formula & symmetry & functional & calculated band gap [eV] & experiment \\
\hline
K2ZnZrSeS3 & Cm & HSE06 & 1.8 & - \\
AgGaSeS & Cc, #9 & HSE06 & 1.8 & AgGaSeS (alloy, I-42d): band gap 2.33 eV (nanostructure, UV-vis absorption edge extrapolation) \\
Nb₂AuC & P3̄m1, #164 & r2SCAN & 0.0 & - \\
Pb₂Ac₂O₇ & Imma, #74 & HSE06 & 1.4 & - \\